Simulation summary

Within hybrid DFT (HSE06), tetragonal MgGa<sub>2</sub>Te<sub>4</sub> in I-4, No. 82 is found to have a volume of 32.7 Å³/atom.
Within DFT (r2SCAN), CaZnGeO4 in Pnma is found to have a volume of 12.9 Å³/atom.
Measurements on RbLiO (Pnma) find a volume of 17.11 Å³/atom (diffraction). Within hybrid DFT (HSE06), orthorhombic RbLiO in Pnma, No. 62 is found to have a volume of 17.0 Å³/atom.
Within r2SCAN+rVV10, cubic Cd<sub>4</sub>Zn<sub>12</sub>S<sub>15</sub> in I-43m, No. 217 is found to have a volume of 20.2 Å³/atom.
As measured, Ca3CrN3 (Cmcm) has a volume of 15.72 Å³/atom (diffraction). hexagonal Ca<sub>3</sub>CrN<sub>3</sub> in P6<sub>3</sub>/m, No. 176 was studied in DFT (r2SCAN), where its volume equals 16.2 Å³/atom.
Measurements on NbSe2 (P63/mmc) find a volume of 21.44 Å³/atom (diffraction). 2H-niobium diselenide (spin-paired calculation) was studied in DFT (r2SCAN), where its volume equals 23.1 Å³/atom.
Within r2SCAN+rVV10, Li2TbYTe4 in Cm is found to have a volume of 28.6 Å³/atom.
Within DFT (r2SCAN), tetragonal Y<sub>3</sub>MgN<sub>3</sub> in P4/mmm, No. 123 is found to have a volume of 15.8 Å³/atom.
Zn2Be8Se7S3 in P1 was studied in r2SCAN+rVV10, where its volume equals 17.1 Å³/atom.
Within r2SCAN+rVV10, tetragonal CuIn<sub>2</sub>AsTe<sub>2</sub> in I-4m2, No. 119 is found to have a volume of 29.3 Å³/atom.
Within r2SCAN+rVV10, orthorhombic MoRe<sub>2</sub>As<sub>7</sub> in Fmm2, No. 42 is found to have a volume of 16.9 Å³/atom.
Within DFT (r2SCAN), Mn16Ni3ZnBi8 in P422 is found to have a volume of 19.6 Å³/atom.